First-principles data

We ran hybrid DFT (HSE06) on monoclinic lithium manganese sulfate and found that its largest atomic magnetic moment is 4.26 μB, its spontaneous magnetization is 0.00 T and its energy of the lowest non-ferromagnetic order relative to the ferromagnetic state is -3 meV per magnetic atom. Measurements on it find an ordered moment of 4.59 μB (for Mn, 1.85 K, neutron powder diffraction).
When Cu5Sc6VO13 (Pmm2) is calculated with r2SCAN+U (remark: the magnetic order is undecided), the largest atomic magnetic moment is 1.51 μB, the spontaneous magnetization is 0.07 T, the absolute spin polarisation at the Fermi level is 100 % and the energy of the lowest non-ferromagnetic order relative to the ferromagnetic state is 1 meV per magnetic atom.
When Cu2ZrO4 (P2) is calculated with DFT (r2SCAN), the largest atomic magnetic moment is 0.60 μB, the spontaneous magnetization is 0.00 T and the energy of the lowest non-ferromagnetic order relative to the ferromagnetic state is -50 meV per magnetic atom.
We ran DFT (r2SCAN) on the platinum silver oxide Pt₃AgO (Pmmm) (remark: the magnetic order is undecided) and found that its largest atomic magnetic moment is 0.22 μB, its spontaneous magnetization is 0.05 T and its absolute spin polarisation at the Fermi level is 7 %.